First-principles data

Task: estimate the r2SCAN meta-GGA result for BeSiF6 (Imm2).
Answer: computed direct band gap 8.13 eV

Q: What does r2SCAN meta-GGA give for OsOF3 (Aem2)?
A: The computed direct band gap is 1.26 eV.

Q: What does HSE06 hybrid DFT give for YWO4Cl (C2/m, No. 12)?
A: The computed direct band gap is 4.90 eV.

Q: What does HSE06 hybrid DFT give for Be3(SO4)2Cl2 (I-4, No. 82)?
A: The computed direct band gap is 8.24 eV, the calculated density is 2.34 g cm⁻³ and the ΔE vs. competing phases is 41 meV/atom.

Q: What does HSE06 hybrid DFT give for Cs2ZnSiO4 (Cm)?
A: The computed direct band gap is 5.77 eV.

Q: What does r2SCAN+D4 give for Ag3PS3 (R3m, No. 160)?
A: The computed direct band gap is 1.96 eV.

Task: estimate the HSE06 hybrid DFT result for K3NbO2(O2)2 (Imm2).
Answer: computed direct band gap 4.88 eV

Q: What does HSE06 hybrid DFT give for Cs4Al3Cl13 (R3, No. 146)?
A: The computed direct band gap is 6.12 eV.

Q: What does HSE06 hybrid DFT give for CsKHfF6 (P3m1, No. 156)?
A: The computed direct band gap is 9.20 eV, the calculated density is 4.52 g cm⁻³ and the ΔE vs. competing phases is 18 meV/atom.

Q: What does HSE06 hybrid DFT give for cadmium metatantalate (CdTa2O6) (P-31m, No. 162)?
A: The computed direct band gap is 5.01 eV.

Task: estimate the HSE06 hybrid DFT result for tetragonal potassium hexabromotellurate.
Answer: computed direct band gap 2.97 eV

Q: What does r2SCAN+rVV10 give for KInSe2 (I-42d)?
A: The computed direct band gap is 1.78 eV.
When KInSe2 (C2/c) is measured, the band gap is 2.71 eV (film, UV/visible spectroscopy).